Computed values

Mg8Sn3Ge (Pm-3m, cubic) / PBEsol / polycrystalline shear modulus in the Voigt-Reuss-Hill approximation 29.08 GPa / Young's modulus E in the Hill approximation 71.93 GPa / highest Γ-point phonon frequency of the simulation cell 293.2 cm^-1 / excess enthalpy over a mechanical mixture of Fm-3m Mg2Ge and Fm-3m Mg2Sn 11.08 meV/atom / Hill-averaged Poisson ratio 0.237 / polycrystalline P-wave velocity 4.891 km s⁻¹
Ga2AlN3 (P3m1) / PET-OMAD-S (machine-learned potential) / polycrystalline shear modulus in the Voigt-Reuss-Hill approximation 104.0 GPa / Young's modulus E in the Hill approximation 262.8 GPa / stiffness matrix element C11 354.2 GPa / stiffness matrix element C12 116.6 GPa / stiffness matrix element C13 86.69 GPa / stiffness matrix element C33 380.9 GPa
Si2GeSn (Pmm2, orthorhombic), +2.25% biaxial strain parallel to (001) / PBEsol / polycrystalline shear modulus in the Voigt-Reuss-Hill approximation 42.71 GPa / Young's modulus E in the Hill approximation 104.3 GPa / total energy per atom referenced to zero strain 8.423 meV/atom / mean biaxial stress (tension positive) 2.475 GPa / Hill-averaged Poisson ratio 0.222 / polycrystalline P-wave velocity 5.331 km s⁻¹
defect chalcopyrite ZnAl2Se4 / PBEsol / polycrystalline shear modulus in the Voigt-Reuss-Hill approximation 25.67 GPa / Young's modulus E in the Hill approximation 64.15 GPa / stiffness matrix element C11 62.68 GPa / stiffness matrix element C12 30.16 GPa / stiffness matrix element C13 33.45 GPa / stiffness matrix element C33 65.09 GPa
CsAu (Pm-3m, cubic), under 1.5 GPa / PBEsol / polycrystalline shear modulus in the Voigt-Reuss-Hill approximation 9.64 GPa / Young's modulus E in the Hill approximation 25.35 GPa / stiffness matrix element C11 28.79 GPa / stiffness matrix element C12 19.80 GPa / stiffness matrix element C44 15.96 GPa
zinc-blende ZnS (F-43m, cubic) / AM05 / polycrystalline shear modulus in the Voigt-Reuss-Hill approximation 35.20 GPa / Young's modulus E in the Hill approximation 91.39 GPa / stiffness matrix element C11 104.4 GPa / stiffness matrix element C12 60.94 GPa / stiffness matrix element C44 48.61 GPa [experiment: shear modulus 31.2 GPa (β), Young's modulus 87.6 GPa, C11 106.7 GPa (zincblende), C12 65.34 GPa (cubic, single crystal, 298 K), C44 46.2 GPa (cubic ZnS structure)]
HfPdSi (F-43m, cubic) / PET-OMAD-S (machine-learned potential) / polycrystalline shear modulus in the Voigt-Reuss-Hill approximation 53.74 GPa / Young's modulus E in the Hill approximation 145.8 GPa / stiffness matrix element C11 220.1 GPa / stiffness matrix element C12 143.4 GPa / stiffness matrix element C44 67.37 GPa / Hill-averaged Poisson ratio 0.356
In3GaSb4 (P-43m) / PBEsol / polycrystalline shear modulus in the Voigt-Reuss-Hill approximation 22.19 GPa / Young's modulus E in the Hill approximation 57.12 GPa / highest Γ-point phonon frequency of the simulation cell 193.9 cm^-1 / excess enthalpy over a mechanical mixture of F-43m GaSb and F-43m InSb 10.19 meV/atom / Hill-averaged Poisson ratio 0.287 / Vickers hardness predicted by an empirical model 3.350 GPa
defect chalcopyrite CdGa2Te4 (I-4) / PET-OMAD-S (machine-learned potential) / polycrystalline shear modulus in the Voigt-Reuss-Hill approximation 17.72 GPa / Young's modulus E in the Hill approximation 44.20 GPa / stiffness matrix element C11 42.25 GPa / stiffness matrix element C12 18.06 GPa / stiffness matrix element C13 24.01 GPa / stiffness matrix element C33 48.52 GPa
marcasite-type FeSe2 (Pnnm) / PBEsol / polycrystalline shear modulus in the Voigt-Reuss-Hill approximation 102.8 GPa / Young's modulus E in the Hill approximation 247.3 GPa / Hill-averaged Poisson ratio 0.203 / polycrystalline P-wave velocity 6.094 km s⁻¹ / speed of sound (shear waves, polycrystal) 3.719 km s⁻¹
GaAs, +2.4% axial strain in the [110] direction / PBEsol / polycrystalline shear modulus in the Voigt-Reuss-Hill approximation 42.26 GPa / Young's modulus E in the Hill approximation 104.4 GPa / total energy per atom referenced to zero strain 4.160 meV/atom / Hill-averaged Poisson ratio 0.235 / polycrystalline P-wave velocity 4.833 km s⁻¹ [experiment: unstrained GaAs (F-43m): shear modulus 46.6 GPa, Poisson's ratio 0.24; unstrained GaAs (cubic, F-43m): longitudinal speed of sound 5.2 km/s; unstrained GaAs (zincblende, F-43m): Young's modulus 120 GPa]
Ga3AlP4 (R3m, rhombohedral) / PET-OMAD-S (machine-learned potential) / polycrystalline shear modulus in the Voigt-Reuss-Hill approximation 44.26 GPa / Young's modulus E in the Hill approximation 112.0 GPa / stiffness matrix element C11 147.5 GPa / stiffness matrix element C12 49.82 GPa / stiffness matrix element C13 40.93 GPa / stiffness matrix element C33 157.2 GPa
YInN2 (R-3m, rhombohedral) / PET-OMat-S+D3(BJ) (machine-learned potential) / polycrystalline shear modulus in the Voigt-Reuss-Hill approximation 97.79 GPa / Young's modulus E in the Hill approximation 244.5 GPa / stiffness matrix element C11 310.6 GPa / stiffness matrix element C12 102.5 GPa / stiffness matrix element C13 87.40 GPa / stiffness matrix element C33 293.4 GPa
cubic Li2S, under 15 GPa / PBEsol / polycrystalline shear modulus in the Voigt-Reuss-Hill approximation 43.79 GPa / Young's modulus E in the Hill approximation 113.8 GPa / stiffness matrix element C11 143.8 GPa / stiffness matrix element C12 69.99 GPa / stiffness matrix element C44 49.08 GPa
ZnSe, under 2 GPa / PBE / polycrystalline shear modulus in the Voigt-Reuss-Hill approximation 27.24 GPa / Young's modulus E in the Hill approximation 71.74 GPa / stiffness matrix element C11 87.68 GPa / stiffness matrix element C12 54.10 GPa / stiffness matrix element C44 37.68 GPa [experiment: ZnSe (F-43m) at ambient pressure: shear modulus 29.1 GPa, Young's modulus 70.3 GPa; ZnSe (cubic, F-43m) at ambient pressure: C11 85.7 GPa, C12 51.5 GPa, C44 44.05 GPa (single crystal, 298 K, constant E)]
hexagonal TaB2 / PET-OMAD-S (machine-learned potential) / polycrystalline shear modulus in the Voigt-Reuss-Hill approximation 181.9 GPa / Young's modulus E in the Hill approximation 445.0 GPa / stiffness matrix element C11 521.3 GPa / stiffness matrix element C12 123.1 GPa / stiffness matrix element C13 190.3 GPa / stiffness matrix element C33 372.8 GPa [experiment: shear modulus 228 GPa (powder), Young's modulus 551 GPa (powder)]